First-principles data

1. Ta₂O₅ (tantala) (space group Pbam), (010) plane strained biaxially by +1.2%: LDA longest Ta–neighbour distance in the first coordination sphere 2.020 angstrom, relative change in the (010) interplanar spacing -0.796 %
2. CrW₇ (space group C2/m): GGA-PBE density of states within about 0.2 eV of the Fermi energy 0.524 states/eV per atom
3. MoCoGe (space group P-62m): MACE-MPA-0 (machine-learned potential) (remark: without LO-TO splitting) highest Γ-point phonon frequency 265 cm⁻¹
4. PbCdTe2 (space group P3m1): r²SCAN ΔEf -0.40 eV atom⁻¹
5. Al₂Te₃ (aluminum telluride) (space group R3): GGA-PBEsol (remark: doubtful) total (electronic + ionic) dielectric constant 12.5
6. EuGe2-type CaSi2 (space group P-3m1): revPBE ΔEf -0.34 eV atom⁻¹; vs experiment: CaSi2 (C12, R-3m): formation enthalpy = -151 kJ/mol (298 K)
7. Sn₃HfO₈ (space group Pmmm), under 3 GPa: GGA-PBE average electron effective mass 0.20 m0
8. PbV₃Mn₄O₁₂ (space group R3̄): r²SCAN magnetization M 1.05 μB per atom
9. SnSSe, 2D sheet, isotropic in-plane strain of +1%: SCAN (remark: doubtful) E_vac − E_CBM 5.46 eV
10. Na₆CTe (space group P6̄m2): LAK calculated energy gap 0.00 eV
11. Ti₂Zr₂HfN₅ (space group Immm), (001) plane strained biaxially by -1%: GGA-PBEsol cell parameter a 3.089 angstrom, length of lattice vector b 4.381 angstrom, c 15.75 angstrom, volumetric mass density 8.206 g/cc, nearest-neighbor distance averaged over all atoms 2.174 angstrom, d_min(Hf–first shell) 2.181 angstrom
12. Sc₂YLaO₆ (space group R32): LAK average electron effective mass 0.94 m0
13. moissanite-6H (silicon carbide), +1.5% (0001) biaxial strain, out-of-plane dimension fixed: GGA-PBE average electron effective mass 0.42 m0; vs experiment: unstrained SiC (6H, P63mc): electron mass = 0.61 m_e
14. delta-tungsten mononitride, +3.6% uniaxial strain parallel to [11̄00]: GGA-PBEsol (remark: without LO-TO splitting) highest Γ-point phonon frequency 482 cm⁻¹
15. MoNb₇N₈ (space group Pmm2), (010) plane strained biaxially by +2.4%: MACE-MPA-0 (machine-learned potential) mean atomic volume 11.2 Å³/atom
16. rhombohedral BTO (space group R3m), (0001) plane strained biaxially by -1.6%: rigid-ion Morse (force field) (remark: doubtful) mean atomic volume 12.5 Å³/atom; vs experiment: unstrained BaTiO3 (R3m): volume = 12.83 Å³/atom (diffraction)